Calculated properties

beryllium tin arsenide Be2SnAs2 in P-3m1, No. 164 by HSE -> net magnetic moment μ 0.00 Bohr magnetons per atom
Rb2OTe in P31m, No. 157 by an independent-particle absorption spectrum (r2SCAN, shifted to HSE06's gap) -> birefringence at a wavelength of 589 nm 0.056, n at 589 nm 2.07, calculated optical absorption edge minus bandgap 0.00 eV
FeSi-type rhenium monosilicide by GGA-PBEsol -> ρ(300 K) 61.3 μΩ·cm
Cs2TlAlH6 in Fm-3m by HSE -> calculated VBM–CBM gap 1.76 eV
LiMg3S3Cl in P4/mmm by r²SCAN -> ΔEf -1.76 eV per atom
BaLa3O2 in R-3m by r²SCAN -> atomic volume 26.4 Å^3/atom
intermetallic LaAcRu4 in F-43m, No. 216 by r²SCAN -> ΔEf -0.01 eV per atom
spinel zinc gallate by r²SCAN -> mode-averaged longitudinal polar-optical phonon energy 78 meV
barium bismuth magnesium oxide BaBi2MgO6 in R3, No. 146 by HSE -> net magnetic moment μ 0.00 Bohr magnetons per atom
gold(I) iodide in Cmme, No. 67 by r²SCAN -> atomic volume 34.9 Å^3/atom [expt.: AuI (P42/ncm): volume = 32.48 Å³/atom (diffraction)]
HgIn2Se4 in P21/m by r²SCAN -> average electron effective mass 0.11 m_e
Ta2BSe2 in P-3m1, No. 164 by r2SCAN+D4 -> ΔEf -0.92 eV per atom
Ti2ReB2 in P4/mbm by PBEsol, Reuss's bound at 300 K -> PBEsol Reuss bulk modulus KR at 300 K 258 GPa
zinc fluoride in Fd-3m, No. 227 by r²SCAN -> calculated Eg^dir 5.09 eV [expt.: ZnF2 (P42/mnm): band gap = 7.0 eV]
sodium barium cadmium arsenide NaBaCd4As4 in P2/m, No. 10 by r²SCAN -> calculated density 5.70 g/cm³, decomposition energy (negative if stable) 43 meV per atom, cohesive energy 2.44 eV per atom, N(EF) 0.36 per eV per atom
A15 SnTa3 by r2SCAN, from the Fermi surface -> mean intraband plasma frequency 3.92 eV
Pb2CdO2Cl2 in C2/m by r²SCAN -> ε_inf 4.51
barium zirconium oxide Ba3ZrO5 in C2/c, No. 15 by r²SCAN -> calculated VBM–CBM gap 3.14 eV
MoRbSbO6 in Ima2, No. 46 by HSE -> calculated Eg^dir 3.95 eV
sodium cuprate(III) in Cmcm, No. 63 by r²SCAN -> net magnetic moment μ 0.00 Bohr magnetons per atom
intermetallic Sc2NiGa in Fm-3m, No. 225 by r²SCAN -> ΔEf -0.55 eV per atom
yttrium nickel silicide YNiSi in Pnma, No. 62 by r²SCAN -> ΔEf -0.83 eV per atom
ThLa2B6C3 in R-3m, No. 166 by r2SCAN+rVV10 -> degree of current spin polarization (negative when minority-spin dominated) 0.0 %, √⟨v_F²⟩ 5.71 10⁵ m/s, minimum directional plasma frequency 3.21 eV, ρλ 18.0 10⁻¹⁶ Ω m², minimum ρλ over the transport axes 15.5 10⁻¹⁶ Ω m², resistivity scaling figure of merit ρ0 × λ (worst axis) 26.8 10⁻¹⁶ Ω m²
cerium nickel silicide CeNi2Si in R-3m, No. 166 by r²SCAN -> calculated density 7.19 g/cm³, cohesive energy 5.13 eV per atom, N(EF) 0.926 per eV per atom
Sr3Mn4Hg2P6 in C2/m by r2SCAN+rVV10 -> average electron effective mass 0.71 m_e
Ba2HfSi2O8 in P4bm by r²SCAN -> calculated density 5.37 g/cm³, decomposition energy (negative if stable) 26 meV per atom, cohesive energy 6.62 eV per atom
bismuth protactinium oxide BiPaO4 in Pmmn, No. 59 by BEEF-vdW -> ΔEf -2.65 eV per atom
SbB5O8F2 in Cmc21 by r²SCAN -> atomic volume 10.4 Å^3/atom
BaIr2BP in P4/mmm by r²SCAN -> ΔEf -0.79 eV per atom
yttrium titanium niobium oxide YTiNbO6 in P21/m, No. 11 by HSE -> calculated Eg^dir 4.48 eV
Lu2GeC in P63/mmc, No. 194 by r2SCAN+rVV10 -> flat-surface solar absorptance 47 %, plasmonic quality factor −ε1/ε2 at 633 nm 0.00, R(633 nm) 52 %, visible light transmittance of a film 10 nm thick 32 %, ΔR between polarizations at 633 nm 21 points
ScZn10Al2 in Immm by r2SCAN+rVV10 -> calculated density 6.49 g/cm³, decomposition energy (negative if stable) 22 meV per atom, cohesive energy 2.34 eV per atom, N(EF) 0.22 per eV per atom